Computed values

| Formula | Symmetry | Case | lab value | Functional | Remark | Result |
|---|---|---|---|---|---|---|
| cubic intermetallic ZrPdAuZn | F4̄3m | - | - | GGA-PBE | - | modulus of elasticity in shear 14 GPa; E 40 GPa |
| monoclinic lithium manganese dioxide | P2₁/c | - | LiMnO2 (Pmmn): volume 9.23 Å³/atom (diffraction) | r2SCAN+U+rVV10 | - | atomic volume 9 Å³/atom |
| orthorhombic VCoSi (vanadium cobalt silicide) | Pnma | - | volume 12.23 Å³/atom (293 K, diffraction) | GGA-PBE | - | atomic volume 12 Å³/atom |
| monoclinic Na₅Ni₃F₁₈ (sodium nickel fluoride) | C2 | - | - | r2SCAN+U | - | formation energy from the elements -2.1 eV/atom |
| monoclinic CrRuCl₆ (chromium ruthenium chloride) | P2/c | double counting: following, kelvin: 600 | - | PBEsol+DMFT at 600 K, paramagnetic | - | largest screened local moment along one axis from paramagnetic DMFT 3.1 μB; maximum instantaneous local moment along a single axis (DMFT) 3.22 μB |
| orthorhombic FePa₂O₆ (iron protactinium oxide) | Immm | - | - | r2SCAN+U | - | calculated Eg 2.0 eV |
| triclinic Pd₂Se₃S | P1̄ | - | - | r2SCAN+rVV10 | - | mass per unit volume 6.29 g/cc; energy above the lowest-energy combination of other phases 20 meV atom⁻¹; cohesion energy 3.65 eV/atom |
| tetragonal caesium tetrachloropalladate(II) | P4/mmm | - | - | HSE | - | calculated Eg 3.4 eV |
| monoclinic Mn₂VBr₆ (manganese vanadium bromide) | P2/m | transition: Curie | - | r2SCAN+rVV10 fit to orders, Monte Carlo | - | TC from Jij fitted to energies of spin configurations 35 K |
| monoclinic Rb₂TaAgPo₄ | C2 | - | - | r2SCAN+rVV10 | - | calculated Eg 1.2 eV |
| trigonal CaBe₂P₂ (calcium beryllium phosphide) | P3̄m1 | - | - | r²SCAN | - | mass per unit volume 2.49 g/cc; cohesion energy 4.15 eV/atom |
| Lu2HfO5 | C2/c | - | - | r²SCAN | - | formation energy from the elements -3.8 eV/atom |
| Pd2SeI2 | I41/amd | - | - | HSE | - | calculated Eg (direct) 1.81 eV |
| monoclinic KInSn₂S₆ (potassium indium tin sulfide) | C2/m | - | KInSn2S6 (trigonal): density 3.498 g/cm³ (calculated from X-ray cell) | r2SCAN+rVV10 | - | mass per unit volume 3.52 g/cc; cohesion energy 3.69 eV/atom |
| monoclinic Fe₂O(AsO₄) | C2/c | transition: Néel | - | r2SCAN+U fit to orders | - | mean-field T_N from exchange constants fitted to magnetic orderings 427 K; Curie-Weiss temperature from energy mapping -86 K; magnon bandwidth from energy mapping 69 meV; spin-wave speed c from a spin model fitted to the energies of magnetic orderings 11.6 km s⁻¹ |
| Li2ZnSi4 | I-4 | - | - | r²SCAN | - | total (electronic + ionic) dielectric constant 18 |
| K3Ni2Br4Cl3 | Immm | - | - | r2SCAN linear response, mean field | - | Néel temperature in the mean-field approximation (linear response) 582 K |
| CrBeB | Pnma | no spin | - | r²SCAN | - | bulk modulus B0 252 GPa |
| orthorhombic CsLuZnS₃ (cesium lutetium zinc sulfide) | Cmcm | - | - | r²SCAN | - | atomic volume 27 Å³/atom |
| CePt4Al4 | P63/mmc | - | - | r²SCAN | the magnetic order is undecided | magnetic moment 0.0 μB per atom |
| tetragonal Cs₅CuO₂Se | P4/mmm | - | - | r2SCAN+rVV10 | - | magnetic moment 0.0 μB per atom |
| B2O3 | Fdd2 | - | B2O3 (P3121): volume 9.05 Å³/atom (diffraction) | r²SCAN | - | atomic volume 11 Å³/atom |
| monoclinic MgPt(CN)₂ | C2/c | - | - | GGA-PBEsol | - | atomic volume 14 Å³/atom |
| tetragonal BaGd₂PdO₅ (barium gadolinium palladium oxide) | P4/mbm | - | volume 14.25 Å³/atom (diffraction) | GGA-PBE | - | atomic volume 15 Å³/atom |
| rhombohedral KSrTiNbO₆ | R3m | - | - | r²SCAN | - | magnetic moment 0.0 μB per atom |
| tetragonal thorium nitride bromide | P4/nmm | - | - | optB86b-vdW | - | atomic volume 21 Å³/atom |
| tetragonal CsCoO₂ (cesium cobalt oxide) | I4₁/amd | - | CsCoO2 (Cmce): ordered moment 2.628 μB (for Co, 300 K, neutron powder diffraction) | r2SCAN+U | - | site magnetic moment (max.) 2.70 μB; magnetization 0.00 T; energy of the lowest non-ferromagnetic order relative to the ferromagnetic state -381 meV per magnetic atom |
| monoclinic U₂Si (uranium silicide) | C2/m | nonmagnetic calculation | - | r²SCAN | - | formation energy from the elements -0.2 eV/atom |
| cubic Mn₄Pt₃ThO₁₂ (manganese platinum thorium oxide) | Im3̄ | - | - | r²SCAN | - | site magnetic moment (max.) 3.24 μB; magnetization 0.77 T; Fermi-level spin polarization magnitude 100 %; energy of the lowest non-ferromagnetic order relative to the ferromagnetic state 42 meV per magnetic atom |
| Mn2Fe2Cu | P4/nmm | transition: Néel | - | r²SCAN | - | ΔE (magnetically ordered → spin-disordered) 241 meV per spin; retention of local moment size upon spin disordering 98 %; pressure difference Δp (magnetically disordered minus ordered) 1.1 GPa |
| monoclinic NaFe₂O₄ (sodium iron oxide) | P2/m | - | - | r²SCAN | - | mass per unit volume 4.10 g/cc; energy above the lowest-energy combination of other phases 50 meV atom⁻¹; cohesion energy 4.71 eV/atom |
| NaAl(CO3)2 | R-3 | - | - | r2SCAN+rVV10 | - | magnetic moment 0.0 μB per atom |